ScCu4Cd (space group F-43m), -1.2% biaxial strain in the (110) plane / PET-MAD-S 1.6 (machine-learned potential) / mean atomic volume: 14.0 Å3/atom
NaAgZnSnS4 (space group I-4) / MACE-MPA-0 (machine-learned potential) / mean atomic volume: 24.6 Å3/atom
ScBrI₂ (space group No. 12), P = 3 GPa / r2SCAN+D3(BJ) / mean atomic volume: 31.3 Å3/atom
Ag₂Au₃ (space group No. 139) / EAM (force field) / mean atomic volume: 16.8 Å3/atom
CdSrBaAs₂ (space group No. 36) / r2SCAN / mean atomic volume: 30.6 Å3/atom
SnNi₆Ta (space group No. 123) / PBEsol / mean atomic volume: 12.2 Å3/atom
SnSi₃ (space group No. 156), P = 1 GPa / r2SCAN / mean atomic volume: 23.2 Å3/atom
Tl₂MgSiSe₄ (space group No. 121), +1% (001) biaxial strain / PET-OMAD-S (machine-learned potential) / mean atomic volume: 26.0 Å3/atom
In₃PtLa (space group No. 107), -2% (001) biaxial strain / HISS / mean atomic volume: 24.5 Å3/atom
GaAlAsBi (space group No. 156) / r2SCAN / mean atomic volume: 27.1 Å3/atom
Ir₂BaP₂ (space group No. 139) / PBEsol / mean atomic volume: 19.4 Å3/atom [experiment: volume = 19.58 Å³/atom (diffraction)]
RhMg (space group R-3m) / MS1 / mean atomic volume: 14.8 Å3/atom [experiment: RhMg (Pm-3m): volume = 14.88 Å³/atom (diffraction)]
PdPt3Te4 (space group C2/m) / PBEsol / mean atomic volume: 21.3 Å3/atom
Ba₂SiO₄ (space group No. 139) / rMS-RPBEl / mean atomic volume: 14.4 Å3/atom [experiment: Ba2SiO4 (Pnma): volume = 15.84 Å³/atom (diffraction)]
HfAl₂MgO₆ (space group No. 146) / HSE06 / mean atomic volume: 9.7 Å3/atom
Sc2CoAl8 (space group P4/mmm) / OFR2 / mean atomic volume: 16.2 Å3/atom
Al₂PSb (space group No. 31) / PBEsol / mean atomic volume: 24.4 Å3/atom
InSb-IV (space group No. 63) / PBEsol / mean atomic volume: 27.0 Å3/atom [experiment: InSb (F-43m): volume = 34.12 Å³/atom (diffraction)]
Bi₄O₄TeS (space group No. 65) / SevenNet-0 (machine-learned potential) / mean atomic volume: 19.4 Å3/atom
Mo₅Sc (space group No. 12), +1.5% (001) biaxial strain / r2SCAN+SOC / mean atomic volume: 16.6 Å3/atom
PtSeSO8 (space group Cm), -0.8% biaxial strain in the (010) plane / rVV10 / mean atomic volume: 13.8 Å3/atom
MoSiGe (space group P3212), -0.75% biaxial strain in the (0001) plane / PET-MAD-S 1.6 (machine-learned potential) / mean atomic volume: 14.0 Å3/atom
InAg₃Zr₄ (space group No. 123) / r2SCAN / mean atomic volume: 20.2 Å3/atom
alpha-Ti (space group P63/mmc), -2.4% uniaxial strain along [1-100] / vdW-DF3-opt2 / mean atomic volume: 16.7 Å3/atom [experiment: unstrained Ti (P63/mmc): volume = 17.66 Å³/atom (diffraction)]
Ni₈MoCr (space group No. 83) / r2SCAN / mean atomic volume: 10.9 Å3/atom
CdCu₂GeTe₄ (space group No. 121), +1.6% uniaxial strain parallel to [001] / PET-OMat-S+D3(BJ) (machine-learned potential) / mean atomic volume: 28.3 Å3/atom
PbSn₂Pt₃ (space group No. 155) / HSE06 / mean atomic volume: 20.8 Å3/atom
BeZn2Te3 (space group P3m1), at 1.5 GPa / HSEsol / mean atomic volume: 25.3 Å3/atom
NiSi2 (space group Fm-3m), +2.25% biaxial strain in the (110) plane / MACE-MPA-0 (machine-learned potential) / mean atomic volume: 13.7 Å3/atom [experiment: unstrained NiSi2 (Fm-3m): volume = 13.17 Å³/atom (diffraction)]
TaRu5 (space group P4/mmm) / WC / mean atomic volume: 14.2 Å3/atom
GaCd₂NaO₄ (space group No. 121) / vdW-DF3-opt2 / mean atomic volume: 14.7 Å3/atom
AlZnPd₄Zr₂ (space group No. 164) / HSEsol / mean atomic volume: 16.6 Å3/atom